First-principles data

| Compound | Space group | Method | Remark | Calculated energy band gap [eV] | experiment |
|---|---|---|---|---|---|
| Rb2Na4Co2O5 | P4_2/mnm, no. 136 | HSE06 hybrid DFT | - | 3.22 | - |
| C4H5CdN3O6 | P2_1/c, no. 14 | HSE06 hybrid DFT | - | 5.25 | - |
| LaAmO4 | R-3m, no. 166 | HSE06 hybrid DFT | - | 0.00 | - |
| Ni2WSe4 | I-42m | HSE06 hybrid DFT | - | 1.52 | - |
| orthorhombic antiperovskite Ca3SiO | Pnma, no. 62 | HSE06 hybrid DFT | - | 0.61 | band gap = 0.87 eV (powder, diffuse reflectance) |
| Li6FeF8 | Immm, no. 71 | r²SCAN+U | - | 3.40 | - |
| Ag4Ge2Te5 | R-3m | HSE06 hybrid DFT | - | 0.00 | - |
| KZn3(CO3)4 | R32, no. 155 | HSE06 hybrid DFT | - | 0.00 | - |
| Cs2BiCu3F12 | R-3m, no. 166 | HSE06 hybrid DFT | - | 0.00 | - |
| SrAg2S2 | P-3m1, no. 164 | GW (G₀W₀@r²SCAN) | - | 1.94 | - |
| NdBN2 | R-3c, no. 167 | r2SCAN meta-GGA | 4f levels left out | 2.55 | - |
| BaZn2Bi2 | Pnma, no. 62 | HSE06 hybrid DFT | - | 0.00 | - |
| FeMo6Se8 | P1, no. 1 | r2SCAN meta-GGA | - | 0.10 | - |
| AcMg2Ag | Cmcm | r2SCAN meta-GGA | - | 0.00 | - |
| Ni3Au3Te8 | R-3m, no. 166 | HSE06 hybrid DFT | - | 0.00 | - |
| VSbTe4 | C2/m | HSE06 hybrid DFT | - | 0.00 | - |
| Bi2Sn3Te6 | R-3m, no. 166 | HSE06 hybrid DFT | - | 0.56 | - |
| YFe4B | P6/mmm | r2SCAN meta-GGA | - | 0.00 | - |
| SiTe3 | Pnma | HSE06 hybrid DFT | - | 0.33 | - |
| SrSn3Te4 | Cmmm, no. 65 | HSE06 hybrid DFT | - | 0.50 | - |
| C8H18Cl2N2O2Zn | P-1 | HSE06 hybrid DFT | - | 6.52 | - |
| Sm3BeCrS7 | P63 | HSE06 hybrid DFT | 4f levels left out | 2.10 | - |
| Zr3AsTe3 | P2_1/m, no. 11 | r²SCAN+rVV10 | - | 0.00 | - |
| RhSbO4 | Pnc2 | HSE06 hybrid DFT | - | 2.45 | - |